DFT results

When GdGeSc (I4/mmm) is measured, the saturation moment per atom is 2.467 μB (magnetization at 70 kOe). r²SCAN predicts that GdGeSc in I4/mmm has a largest site-resolved magnetic moment of 7.32 μ_B, a net magnetization of 1.33 T, a magnitude of the spin polarisation of the Fermi-level density of states of 62 % and an energy gain of the FM state over the most stable alternative spin configuration of 59 meV per magnetic atom. r2SCAN+U+rVV10 predicts that Mg4Ni3O8 in I4/mmm has a largest site-resolved magnetic moment of 1.65 μ_B, a net magnetization of 0.00 T and an energy gain of the FM state over the most stable alternative spin configuration of -130 meV per magnetic atom.